First-principles data

Formula  Space group  System  Functional  Remark  Result  observed
TiNbGe<sub>2</sub>Si<sub>2</sub>  F222  -  DFT-LDA  -  density of states within about 0.2 eV of the Fermi level 0.276 states/eV per atom  -
ZrIrAl  P-62m  -  DFT (PBEsol)  -  density of states within about 0.2 eV of the Fermi level 0.584 states/eV per atom  -
CdNi<sub>5</sub>  P-62m  -  DFT (PBEsol)  -  net moment 0.36 μB per atom  -
C<sub>36</sub>H<sub>30</sub>S<sub>6</sub>  P-1  -  r2SCAN meta-GGA  doubtful: it includes the strain energy of another functional's geometry  energy of formation -0.01 eV per atom  -
In4GaP3As2  Imm2  -  TASK  -  median energy of the optical transitions 4.954 eV  -
monoclinic C5H5ClIAs  P2_1/m  P = 1 GPa  rVV10  -  volume 14.8 Å³ per atom  -
TiNb<sub>2</sub>AlC<sub>3</sub>  R3m  -  DFT-LDA  -  calculated band gap 0.00 eV  -
C<sub>6</sub>H<sub>8</sub>B<sub>2</sub>O<sub>4</sub>  P-1  -1.2% biaxial strain in the (010) plane  rVV10  -  volume 8.8 Å³ per atom  unstrained C6H8B2O4 (P-1): volume = 9.30 Å³/atom (293 K, diffraction)
YCrPt<sub>6</sub>  P4/mmm  -  N12  -  net moment 0.30 μB per atom  -
PbTiAs<sub>2</sub>O<sub>8</sub>  C2/m  +1.5% biaxial strain in the (010) plane  vdW-DF2  -  mean electron mass 1.19 electron masses  -
MnFePdNi<sub>5</sub>  Amm2  -  r2SCAN meta-GGA  -  calculated band gap 0.00 eV  -
WPtNi<sub>4</sub>Si<sub>6</sub>  P4mm  -  SevenNet-l3i5 (machine-learned potential)  -  volume 12.8 Å³ per atom  -
Mn<sub>7</sub>Ge  Fm-3m  -  DFT (PBEsol)  doubtful  energy of formation 0.00 eV per atom  -
SrMg2Hg2  I4/mmm  +1.6% biaxial strain in the (100) plane  MACE-MPA-0 (machine-learned potential)  -  volume 27.0 Å³ per atom  -
Ni<sub>3</sub>Mo<sub>2</sub>Al  P4/mmm  -  HSE06 hybrid DFT  -  bulk modulus 231 GPa  -
Au  Cmcm  -  r2SCAN meta-GGA  doubtful: the k-mesh, or the interpolation on it, may be too coarse  mean distance to the nearest neighbour 2.824 Å; lattice constant a 2.824 Å; lattice constant b 5.147 Å; mean distance from the Au site to its 4 nearest neighbours 2.880 Å  -
AuCu  Pm-3m  +2.4% biaxial strain in the (001) plane  r2SCAN meta-GGA  doubtful: the k-mesh, or the interpolation on it, may be too coarse  energy relative to the unstrained cell -1.394 meV/atom  -
IFCl<sub>2</sub>  P-1  -  HSE06+D3(BJ)  -  energy of formation -0.73 eV per atom  -
Ba<sub>3</sub>TiO<sub>5</sub>  P-43m  -  r2SCAN meta-GGA  doubtful  hole mass (harmonic mean over directions) 1.163 m_e  -
PtSi<sub>4</sub>  Ccce  -  DFT (PBEsol)  -  density 6.729 g/cm³; mean distance to the nearest neighbour 2.446 Å; lattice constant a 5.565 Å; lattice constant b 9.790 Å; lattice constant c 5.570 Å; mean distance from the Si site to its 2 nearest neighbours 2.454 Å  -
Hf<sub>2</sub>VS<sub>2</sub>Se<sub>4</sub>  P3m1  -  r²SCAN+rVV10  doubtful: it includes the strain energy of another functional's geometry  energy of formation -1.36 eV per atom  -
PbAt2  P63mc  -  rev-vdW-DF2  -  volume 44.7 Å³ per atom  -
ordered ZnSe<sub>0.2</sub>Te<sub>0.8</sub>  I-4  -  Stillinger-Weber (force field)  -  elastic constant C44 28.17 GPa; Poisson's ratio (Hill average) 0.324; longitudinal speed of sound in a polycrystal 4.110 km/s; transverse speed of sound in a polycrystal 2.096 km/s; elastic Debye temperature 232.6 K  -
Ge<sub>5</sub>Si<sub>2</sub>  R3m  at 1.5 GPa  r2SCAN meta-GGA  -  mean electron mass 0.25 electron masses  -
YReFe<sub>4</sub>  F-43m  -  DFT (PBEsol)  -  calculated band gap 0.00 eV  -
TaRhCu<sub>2</sub>Ni<sub>2</sub>  Imm2  -  PET-OMat-S (machine-learned potential)  -  lowest optical phonon at the zone centre (negative if imaginary) 96.35 cm⁻¹  -
Sr2Pd4As3Sb  P-4m2  -  r2SCAN meta-GGA  -  density 7.554 g/cm³; mean distance to the nearest neighbour 2.711 Å; lattice constant a 4.480 Å; lattice constant c 10.37 Å; mean distance from the Sr site to its 18 nearest neighbours 3.475 Å  -
Sr<sub>2</sub>IrPt<sub>3</sub>In<sub>4</sub>  P-4m2  -  HSE06 hybrid DFT  -  bulk modulus 91 GPa  -
La<sub>2</sub>CoNiCu<sub>2</sub>Si<sub>4</sub>  P4mm  +1.5% biaxial strain in the (110) plane  r2SCAN meta-GGA  -  energy relative to the unstrained cell 4.317 meV/atom; mean in-plane stress, positive in tension 2.802 GPa  -
CsCoCl<sub>3</sub>  P6<sub>3</sub>/mmc  +0.75% biaxial strain in the (0001) plane  HSE03  -  largest spin moment on one atom 2.670 μB  CsCoCl3 (P63/mmc): ordered moment = 3.11 μB (for Co, extrapolated to 0 K, by neutron diffraction, on a single crystal)
MnOsSi2  P21  at 12 GPa  PET-OMat-S (machine-learned potential)  -  volume 12.0 Å³ per atom  -
Y<sub>2</sub>CoMnO<sub>6</sub>  R-3  -  HSEsol  -  net moment 0.40 μB per atom  -